At the revTPSS level, an ultrathin sheet of ordered Sb2S0.5Se0.5Te2 shows a calculated direct band gap of 0.957 eV.
According to HSE, PtI2Br [C2/c] has a calculated direct band gap of 1.058 eV.
At the HSEsol level, ordered W0.75Mo0.25S2 [Imm2] shows a calculated direct band gap of 2.071 eV. In experiments on W0.75Mo0.25S2 (alloy, P63/mmc), the optical gap is 1.9 eV (1 layer, reflectance contrast at room temperature).
At the HISS level, CF4 [C2/c] (at 2 GPa) shows a calculated direct band gap of 13.95 eV.